Relaxed structures from a DFT study of 2H-MoSe2 (P63/mmc) with Br on 1% of the Se sites (3.2×10²⁰ cm⁻³); bulk layered crystal, periodic array of neutral dopants, at the undoped r2SCAN+rVV10 lattice

They can include metastable forms, forms that only their symmetry keeps from distorting, and reference structures, such as a clean host or a free molecule. Many lattices were held, and may come from another functional.

A doped cell (1 Br, 50 Mo and 99 Se atoms, net moment 0.4 μB), relaxed in r2SCAN+rVV10 on the undoped crystal's lattice:
150
Lattice="0 0 -13.0926 8.2634 -14.3126 0 -16.5267 0 0" pbc="T T T"
Se -6.611 -13.358 -11.483
Se -3.304 -13.358 -11.48
Se 0 -13.358 -11.48
Se 3.304 -13.358 -11.48
Se 6.611 -13.358 -11.483
Se -8.263 -10.496 -11.483
Se -4.957 -10.495 -11.481
Se -1.652 -10.495 -11.48
Se 1.652 -10.495 -11.48
Se 4.957 -10.495 -11.481
Se -9.917 -7.633 -11.48
Se -6.61 -7.633 -11.48
Se -3.305 -7.633 -11.48
Se 0 -7.633 -11.481
Se 3.305 -7.633 -11.48
Se -11.569 -4.771 -11.48
Se -8.263 -4.771 -11.48
Se -4.958 -4.771 -11.48
Se -1.652 -4.772 -11.48
Se 1.652 -4.772 -11.48
Se -13.221 -1.909 -11.48
Se -9.916 -1.908 -11.48
Se -6.611 -1.908 -11.48
Se -3.306 -1.909 -11.48
Se 0 -1.909 -11.481
Mo -8.263 -12.404 -9.821
Mo -4.958 -12.404 -9.821
Mo -1.652 -12.403 -9.819
Mo 1.652 -12.403 -9.819
Mo 4.958 -12.404 -9.821
Mo -9.916 -9.542 -9.821
Mo -6.611 -9.542 -9.821
Mo -3.305 -9.541 -9.819
Mo 0 -9.541 -9.819
Mo 3.305 -9.541 -9.819
Mo -11.57 -6.679 -9.819
Mo -8.263 -6.679 -9.82
Mo -4.957 -6.679 -9.819
Mo -1.652 -6.679 -9.819
Mo 1.652 -6.679 -9.819
Mo -13.222 -3.817 -9.819
Mo -9.916 -3.817 -9.819
Mo -6.611 -3.817 -9.819
Mo -3.305 -3.817 -9.819
Mo 0 -3.818 -9.819
Mo -14.875 -0.954 -9.821
Mo -11.569 -0.954 -9.82
Mo -8.263 -0.954 -9.819
Mo -4.958 -0.954 -9.82
Mo -1.652 -0.954 -9.821
Se -6.609 -13.359 -8.161
Se -3.305 -13.358 -8.159
Se 0 -13.358 -8.158
Se 3.305 -13.358 -8.159
Se 6.609 -13.359 -8.161
Se -8.263 -10.494 -8.161
Se -4.958 -10.496 -8.159
Se -1.652 -10.495 -8.158
Se 1.652 -10.495 -8.158
Se 4.958 -10.496 -8.159
Se -9.917 -7.633 -8.159
Se -6.61 -7.633 -8.159
Se -3.305 -7.633 -8.158
Se 0 -7.633 -8.157
Se 3.305 -7.633 -8.158
Se -11.569 -4.771 -8.158
Se -8.263 -4.771 -8.158
Se -4.958 -4.771 -8.158
Se -1.653 -4.772 -8.158
Se 1.653 -4.772 -8.158
Se -13.222 -1.909 -8.159
Se -9.916 -1.908 -8.158
Se -6.611 -1.908 -8.158
Se -3.305 -1.909 -8.159
Se 0 -1.908 -8.159
Br -8.263 -12.404 -5.037
Se -4.939 -12.406 -4.94
Se -1.647 -12.404 -4.933
Se 1.647 -12.404 -4.933
Se 4.939 -12.406 -4.94
Se -9.923 -9.524 -4.94
Se -6.603 -9.524 -4.94
Se -3.309 -9.544 -4.928
Se 0 -9.541 -4.932
Se 3.309 -9.544 -4.928
Se -11.571 -6.674 -4.933
Se -8.263 -6.671 -4.935
Se -4.955 -6.674 -4.933
Se -1.652 -6.679 -4.932
Se 1.652 -6.679 -4.932
Se -13.218 -3.821 -4.933
Se -9.915 -3.816 -4.934
Se -6.612 -3.816 -4.934
Se -3.308 -3.821 -4.933
Se 0 -3.813 -4.928
Se -14.863 -0.969 -4.94
Se -11.562 -0.958 -4.935
Se -8.263 -0.955 -4.934
Se -4.965 -0.958 -4.935
Se -1.664 -0.969 -4.94
Mo -6.582 -13.375 -3.282
Mo -3.303 -13.36 -3.275
Mo 0 -13.363 -3.27
Mo 3.303 -13.36 -3.275
Mo 6.582 -13.375 -3.282
Mo -8.263 -10.463 -3.282
Mo -4.972 -10.504 -3.273
Mo -1.652 -10.497 -3.27
Mo 1.652 -10.497 -3.27
Mo 4.972 -10.504 -3.273
Mo -9.916 -7.63 -3.275
Mo -6.611 -7.63 -3.275
Mo -3.306 -7.632 -3.27
Mo 0 -7.633 -3.27
Mo 3.306 -7.632 -3.27
Mo -11.565 -4.769 -3.27
Mo -8.263 -4.768 -3.271
Mo -4.962 -4.769 -3.27
Mo -1.654 -4.771 -3.27
Mo 1.654 -4.771 -3.27
Mo -13.219 -1.91 -3.275
Mo -9.914 -1.91 -3.271
Mo -6.613 -1.91 -3.271
Mo -3.308 -1.91 -3.275
Mo 0 -1.893 -3.273
Se -8.263 -12.404 -1.653
Se -4.96 -12.415 -1.611
Se -1.652 -12.406 -1.609
Se 1.652 -12.406 -1.609
Se 4.96 -12.415 -1.611
Se -9.905 -9.538 -1.611
Se -6.621 -9.538 -1.611
Se -3.311 -9.545 -1.614
Se 0 -9.542 -1.608
Se 3.311 -9.545 -1.614
Se -11.567 -6.678 -1.609
Se -8.263 -6.676 -1.61
Se -4.96 -6.678 -1.609
Se -1.653 -6.679 -1.608
Se 1.653 -6.679 -1.608
Se -13.22 -3.816 -1.609
Se -9.914 -3.816 -1.607
Se -6.612 -3.816 -1.607
Se -3.307 -3.816 -1.609
Se 0 -3.81 -1.614
Se -11.566 -0.956 -1.61
Se -8.263 -0.956 -1.607
Se -4.961 -0.956 -1.61
Se -14.866 -0.947 -1.611
Se -1.661 -0.947 -1.611
